{"formula": "Ti4GeSiC2", "sg": "P-6m2", "xc": "mBEEF", "DOS near EF (about ±0.2 eV) [states/eV per atom]": 0.383}
{"formula": "SrAu2O2", "sg": "I41/amd", "xc": "r2SCAN+D3(BJ)-ATM", "volume [Å3/atom]": 17.3}
{"formula": "BaPtZn2Ga", "sg": "I4mm", "xc": "MS0", "enthalpy of formation [eV atom⁻¹]": -0.49}
{"formula": "Rh5Zn", "sg": "P4/mmm", "xc": "DFT-PBEsol", "DOS near EF (about ±0.2 eV) [states/eV per atom]": 1.223, "VRH shear modulus G [GPa]": 134.2, "Young's modulus E in the Hill approximation [GPa]": 342.5, "elastic tensor component C11 [GPa]": 470.6, "elastic tensor component C12 [GPa]": 121.6, "elastic tensor component C13 [GPa]": 192.7}
{"formula": "CaPdRuGe2", "sg": "I-4m2", "xc": "DFT-PBEsol", "remark": "without LO-TO splitting", "top zone-centre optical mode [cm^-1]": 262}
{"formula": "ZrSn2S5Se", "sg": "P3m1", "xc": "r2SCAN+D3(BJ)", "remark": "without LO-TO splitting", "top zone-centre optical mode [cm^-1]": 354}
{"formula": "ordered Cd0.5Hg0.5Se", "sg": "Cm", "xc": "BEEF-vdW", "enthalpy of formation [eV atom⁻¹]": -0.35}
{"formula": "Mn5Mo", "sg": "C2/m", "xc": "DFT-r2SCAN", "remark": "doubtful; without LO-TO splitting", "top zone-centre optical mode [cm^-1]": 266}
{"formula": "ordered In0.25Al0.75Sb", "sg": "I-42m", "case": "ε_biax = -1% in the (100) plane", "xc": "DFT-r2SCAN", "remark": "without LO-TO splitting", "top zone-centre optical mode [cm^-1]": 330}
{"formula": "CsRb2BiF6", "sg": "R3", "xc": "SevenNet-0 (machine-learned potential)", "bulk elastic modulus [GPa]": 24}
{"formula": "RhTeS2", "sg": "C2/m", "case": "+0.8% biaxial strain in the (001) plane", "xc": "N12", "volume [Å3/atom]": 20.7}
{"formula": "BaSrCdAs2", "sg": "Cmc21", "case": "(001)-plane biaxial strain: -3%, cell clamped out of plane", "xc": "PET-OMat-S (machine-learned potential)", "remark": "without LO-TO splitting", "top zone-centre optical mode [cm^-1]": 184}
{"formula": "Cs2TlInO4", "sg": "P2/m", "xc": "DFT-r2SCAN", "maximum zone-centre phonon frequency ω_max of the modelled cell [cm^-1]": 449.9}
{"formula": "LiCa4B3N6", "sg": "Im-3m", "experiment": "a = 7.115 Å (X-ray diffraction), density 2.626 g/cm³ (cubic, X-ray density)", "xc": "DFT-r2SCAN", "lattice parameter a [Å]": 7.085, "ρ [g/cm^3]": 2.649, "average nearest-neighbor distance [Å]": 1.741}
{"formula": "ScCu2Ga4", "sg": "R-3m", "xc": "DFT-r2SCAN", "enthalpy of formation [eV atom⁻¹]": -0.32}
{"formula": "MgCdZn2Te4", "sg": "P-42m", "xc": "mBEEF", "volume [Å3/atom]": 31.6}
{"formula": "MgCu2SiTe3Se", "sg": "Cm", "xc": "SevenNet-0 (machine-learned potential)", "remark": "without LO-TO splitting", "top zone-centre optical mode [cm^-1]": 352}
{"formula": "MgHf2Au3", "sg": "P4/mmm", "case": "5 GPa", "xc": "DFT-r2SCAN", "lowest optical phonon frequency at Γ (imaginary shown as negative) [cm^-1]": 56.65}
{"formula": "MgAl2Te4", "sg": "P4/nbm", "xc": "DFT-r2SCAN", "volume [Å3/atom]": 30.3}
{"formula": "CaZr2SeO8", "sg": "Cmmm", "xc": "LAK", "remark": "doubtful: it includes the strain energy of another functional's geometry", "enthalpy of formation [eV atom⁻¹]": -2.61}
{"formula": "Zn2Si", "sg": "Fm-3m", "case": "ε_biax = +1% in the (001) plane", "xc": "DFT-r2SCAN", "volume [Å3/atom]": 16.7}
{"formula": "In3Al2P2As3", "sg": "R3m", "xc": "DFT-PBEsol", "transverse sound velocity vt of the polycrystalline aggregate [km/s]": 2.680, "Debye temperature from elastic constants [K]": 304.9}
{"formula": "Rh3In4", "sg": "Cmmm", "xc": "DFT-PBEsol", "volume [Å3/atom]": 18.1}
{"formula": "LuYBi2", "sg": "C2/m", "xc": "MACE-MPA-0 (machine-learned potential)", "volume [Å3/atom]": 31.0}